DFT-PBE predicts that germanium on the silicon site (GeSi) (site 1 of 2) in HfZrSi<sub>2</sub>O<sub>8</sub> in I-4m2, No. 119 (1-in-6 replacement) has a cell length a of 6.678 Å, a lattice parameter c of 6.068 Å, an average nearest-neighbor distance at the 4-coordinate dopant site of 1.746 Å and a ΔV<sub>atom</sub>/V<sub>atom</sub> of 1.349 %. DFT-PBE gives a neutral zirconium-site vacancy (VZr) in rock-salt ZrC in Fm-3m, No. 225 (calculated in a cell of 32 atoms) an avg. 1NN radial relaxation around the defect (+ outward, − inward) of 0.106 Å and a maximum host-atom displacement Δr<sub>max</sub> of 0.106 Å. DFT-PBEsol gives Pd<sub>2</sub>SiGe in Pmc2<sub>1</sub>, No. 26 a crystal density of 8.557 g/cm^3, a nearest-neighbor distance averaged over all atoms of 2.457 Å, a cell length a of 3.480 Å, a unit cell dimension b of 6.165 Å, a lattice parameter c of 5.672 Å and an average nearest-neighbor distance around Ge (CN = 8) of 2.619 Å. HSE06@PBE predicts that Ag substituting for Sr in cubic SrF2 in Fm-3m (1 in 8) has a calculated widest gap in the density of states around E<sub>F</sub> of 4.671 eV, a calculated energy gap between occupied and unoccupied states of 2.522 eV, a net spin magnetisation per cell of 1 μB and a maximum site-projected spin moment of 0.575 μB. TPSS gives In4GaP3Sb2 in R3m (remark: doubtful: it includes the strain energy of another functional's geometry) an E<sub>f</sub> of -0.07 eV atom⁻¹. HSE06@PBE predicts that an atomically thin sheet of WMoTe<sub>4</sub> in C2/m, No. 12 (2L) has an electron affinity χ of 3.39 eV. PBE+D3(BJ) gives VSe<sub>2</sub> in P-3m1, No. 164 a cell length a of 3.298 Å and a lattice parameter c of 5.978 Å. When VSe2 (P-3m1) is measured, a = 3.356, c = 6.15 Å (C6). DFT-PBEsol gives a Th2S3-type Ti<sub>2</sub>O<sub>3</sub>(100) slab in Pnma, No. 62 (film thickness 3.9 Å) an ionization potential (IP) of 4.47 eV. DFT-PBEsol gives a marcasite FeTe<sub>2</sub>(001) slab (film thickness 7.7 Å) (remark: doubtful) a nearest-neighbor distance averaged over all atoms of 2.412 Å, an extent of the slab's atomic coordinates along the surface normal of 5.825 Å and a closest atom–atom distance of 2.378 Å. DFT-PBE gives ScAlN<sub>2</sub> in R-3m, No. 166 a volume per atom of 10.0 Å3/atom. DFT-PBEsol predicts that wolframite-type NiWO<sub>4</sub> (remark: not the ground state) has a cell length a of 4.530 Å, a unit cell dimension b of 5.624 Å, a lattice parameter c of 4.893 Å, a crystal density of 8.166 g/cm^3, a nearest-neighbor distance averaged over all atoms of 1.878 Å and a β (conventional cell) of 90.13 degrees. As measured, it has a = 4.599, b = 5.664, c = 4.91 Å (powder X-ray diffraction, on the paper's own axes). optB86b-vdW predicts that a neutral sulfur-site vacancy (VS) in MoSTe in P-3m1, No. 164 (-0.8% biaxial strain in the (0001) plane of the ordered structure, 24-atom supercell) has a calculated energy gap between occupied and unoccupied states of 0.000 eV. DFT-PBE predicts that a ZrTiO<sub>4</sub>(100) slab in I-4m2, No. 119 (film thickness 7.7 Å) has an electron affinity χ of 3.62 eV. vdW-DF-C09 predicts that Ga₂InAlAs₄ in P4̄2m, No. 111 has a volume per atom of 24.5 Å3/atom. DFT-r2SCAN gives cadmium on the aluminum site (CdAl) (site 1 of 5) in NbWAl<sub>10</sub> in P312, No. 149 (x_Cd = 2.5%) a cell length a of 4.937 Å, a lattice parameter c of 8.901 Å, an average nearest-neighbor distance at the 12-coordinate dopant site of 2.869 Å and a ΔV<sub>atom</sub>/V<sub>atom</sub> of 1.035 %. GFN1-xTB (tight binding) gives InGaP<sub>2</sub> in Amm2, No. 38 a volume per atom of 24.0 Å3/atom. optB88-vdW gives a neutral S vacancy (next to 3 Mo) in TiMoS4 in P-6m2 (24-atom cell, from the pure elements) an E<sub>f</sub> of 3.79 eV. DFT-PBEsol gives neutral interstitial cobalt (Co<sub>i</sub>) in CoNiSi<sub>4</sub> in R-3m, No. 166 (24-atom host supercell, chemical potentials taken from the elemental phases) an E<sub>f</sub> of 0.05 eV. DFT-PBE predicts that Zn2ZrTiO6 in C2/m (remark: doubtful: the cell and its end members may not have kept one structure) has an enthalpy of mixing ΔH<sub>mix</sub> from the C2/m end members ZnZrO<sub>3</sub> and ZnTiO<sub>3</sub> of 18.65 meV per atom. r2SCAN+SOC predicts that a neutral Ta vacancy (6-fold site) in TaMoN2 in P3 (36-atom cell, from the pure elements) (remark: doubtful: it includes the strain energy of another functional's geometry) has an E<sub>f</sub> of 1.03 eV. rev-vdW-DF2 predicts that iron on the molybdenum site (FeMo) (site 2 of 2) in WMo<sub>2</sub>Te<sub>6</sub> in P3m1, No. 156 (1-in-8 replacement) has a cell length a of 3.545 Å, a lattice parameter c of 21.08 Å, an average nearest-neighbor distance at the 6-coordinate dopant site of 2.655 Å and a ΔV<sub>atom</sub>/V<sub>atom</sub> of -0.252 %. DFT-PBEsol gives a neutral germanium-on-hafnium antisite defect (GeHf) (site 1 of 2) in Hf<sub>2</sub>GeSiO<sub>8</sub> in I-4, No. 82 (calculated in a cell of 24 atoms) an avg. 1NN radial relaxation around the defect (+ outward, − inward) of -0.035 Å and a maximum host-atom displacement Δr<sub>max</sub> of 0.228 Å. RPBE gives the (11-20) surface of HfSiC2 in R3m (9.9 Å film) an electron affinity χ of 2.78 eV. DFT (LDA) predicts that a tetragonal CrB(110) slab (film thickness 4.1 Å) (remark: doubtful: it includes the strain energy of another functional's geometry) has a γ<sub>surf</sub> of 3.53 J/m².